Computed values

CaLa2Cu [R-3m] | PET-OMat-S (machine-learned potential) | minimum optical phonon frequency ω_min at the Γ point (imaginary modes negative) 56.86 cm⁻¹
InHCl [I4/mmm] | DFT-PBEsol | minimum optical phonon frequency ω_min at the Γ point (imaginary modes negative) 31.65 cm⁻¹
Cl (elemental chlorine) [Cmce] | r²SCAN+D3(BJ) | minimum optical phonon frequency ω_min at the Γ point (imaginary modes negative) 45.89 cm⁻¹
NbNiCo4 [F-43m] | PET-OMat-S (machine-learned potential) | minimum optical phonon frequency ω_min at the Γ point (imaginary modes negative) 79.01 cm⁻¹
W2IrCo [I4/mmm] | vdW-DF-cx | minimum optical phonon frequency ω_min at the Γ point (imaginary modes negative) 135.3 cm⁻¹
AgNa2YCl6 [R3] | PET-OMAD-S (machine-learned potential) | minimum optical phonon frequency ω_min at the Γ point (imaginary modes negative) 50.81 cm⁻¹
GeSiCSn [P-4m2] | DFT-PBEsol | minimum optical phonon frequency ω_min at the Γ point (imaginary modes negative) 41.90 cm⁻¹
LuScIn4S8 [C2/m], biaxially strained by -2% in the (010) plane | PET-OMAD-S (machine-learned potential) | minimum optical phonon frequency ω_min at the Γ point (imaginary modes negative) 38.80 cm⁻¹
LaHg3Al [I4mm], biaxially strained by -0.5% in the (001) plane | DFT-HSE06 | minimum optical phonon frequency ω_min at the Γ point (imaginary modes negative) 39.85 cm⁻¹
K2GaH5 [P4/mmm], on the lattice of K2AlH5 | HISS | minimum optical phonon frequency ω_min at the Γ point (imaginary modes negative) 58.99 cm⁻¹
MgTiRuIr [F-43m], biaxially strained by +2% in the (111) plane | PET-MAD-S 1.6 (machine-learned potential) | minimum optical phonon frequency ω_min at the Γ point (imaginary modes negative) 161.2 cm⁻¹
HfMoGe [Pnma], biaxially strained by -0.5% in the (010) plane | DFT-PBEsol | minimum optical phonon frequency ω_min at the Γ point (imaginary modes negative) 84.60 cm⁻¹
LiScCl4 [P2/m] | PET-OMAD-S+D3(BJ) (machine-learned potential) | minimum optical phonon frequency ω_min at the Γ point (imaginary modes negative) 96.28 cm⁻¹
Ti3Mo2Si2C7 [R3m], biaxially strained by -2.25% in the (0001) plane | DFT-PBEsol | minimum optical phonon frequency ω_min at the Γ point (imaginary modes negative) -38.04 cm⁻¹
In2O3 (indium sesquioxide) [Pbcn], biaxially strained by -3% in the (010) plane | PET-OMat-S (machine-learned potential) | minimum optical phonon frequency ω_min at the Γ point (imaginary modes negative) 92.50 cm⁻¹
Ag2Zn2AlGaTe6 [P1], 6 GPa | DFT-r2SCAN | minimum optical phonon frequency ω_min at the Γ point (imaginary modes negative) 18.33 cm⁻¹
CdZn2Ga [P4/mmm] | DFT-PBEsol | minimum optical phonon frequency ω_min at the Γ point (imaginary modes negative) 59.93 cm⁻¹
Ag2CdPbSe2Te2 [Fmm2] | DFT-PBEsol | minimum optical phonon frequency ω_min at the Γ point (imaginary modes negative) 29.24 cm⁻¹
RuPtO4 [Cmmm] | HSE12s+SOC | minimum optical phonon frequency ω_min at the Γ point (imaginary modes negative) 145.2 cm⁻¹
InGaPSb [Pmm2] | DFT-r2SCAN | minimum optical phonon frequency ω_min at the Γ point (imaginary modes negative) 32.44 cm⁻¹
LiPF6 (lithium hexafluorophosphate) [Fm-3m] | DFT-r2SCAN | minimum optical phonon frequency ω_min at the Γ point (imaginary modes negative) -60.07 cm⁻¹
LiYAuAl [F-43m] | PET-OMat-S (machine-learned potential) | minimum optical phonon frequency ω_min at the Γ point (imaginary modes negative) 135.2 cm⁻¹ | direction-averaged lattice contribution to the thermal conductivity at 300 K 3.611 W m⁻¹ K⁻¹ | direction-averaged lattice contribution to the thermal conductivity at 300 K with every element isotopically pure 3.627 W m⁻¹ K⁻¹
YZr4O9 [P1], 2.5 GPa | PET-OMat-S (machine-learned potential) | minimum optical phonon frequency ω_min at the Γ point (imaginary modes negative) 104.9 cm⁻¹
KLa2NbO6 [C2/m], biaxially strained by -1% in the (001) plane | DFT-HSE06 | minimum optical phonon frequency ω_min at the Γ point (imaginary modes negative) 95.43 cm⁻¹
Ca4H6BrCl [C2/m] | r²SCAN+D3(BJ) | minimum optical phonon frequency ω_min at the Γ point (imaginary modes negative) 102.4 cm⁻¹ | average electronic part of the relative permittivity 4.326 | long-wavelength index of refraction (isotropic average) 2.080
Hf2GaP [P6_3/mmc] | DFT-HSE06 | minimum optical phonon frequency ω_min at the Γ point (imaginary modes negative) 63.06 cm⁻¹
BaMn2Bi2 [I4/mmm], at 2 GPa | DFT-r2SCAN | minimum optical phonon frequency ω_min at the Γ point (imaginary modes negative) 59.32 cm⁻¹
Rb3CdH5 [I4/mcm] | DFT-r2SCAN | minimum optical phonon frequency ω_min at the Γ point (imaginary modes negative) 38.33 cm⁻¹ | average electronic part of the relative permittivity 2.905 | long-wavelength index of refraction (isotropic average) 1.704 | signed birefringence (n_ε − n_ω) 0.024
CsSnBr3 (caesium tin bromide) [I4/mcm] | DFT-r2SCAN | minimum optical phonon frequency ω_min at the Γ point (imaginary modes negative) -43.21 cm⁻¹
1T-stannic selenide, +2% uniaxial deformation along [0001] | rev-vdW-DF2 | minimum optical phonon frequency ω_min at the Γ point (imaginary modes negative) 116.0 cm⁻¹ | direction-averaged lattice contribution to the thermal conductivity at 300 K 5.123 W m⁻¹ K⁻¹ | κ_ph(300 K) perpendicular to the c axis 7.199 W m⁻¹ K⁻¹ | c-axis lattice thermal conductivity at 300 K 0.970 W m⁻¹ K⁻¹ | direction-averaged lattice contribution to the thermal conductivity at 300 K with every element isotopically pure 5.202 W m⁻¹ K⁻¹ [experimental value: unstrained SnSe2 (P-3m1): thermal conductivity 6.9 W/(m K) (single crystal, in the basal plane, 300 K, laser flash), thermal conductivity 0.9 W/(m K) (single crystal, along c, 300 K, laser flash)]
KNaZn2Bi2 [P4mm] | PET-MAD-S 1.6 (machine-learned potential) | minimum optical phonon frequency ω_min at the Γ point (imaginary modes negative) 37.80 cm⁻¹
PbCdSn2Se4 [C2/m] | PET-OMat-S (machine-learned potential) | minimum optical phonon frequency ω_min at the Γ point (imaginary modes negative) 25.31 cm⁻¹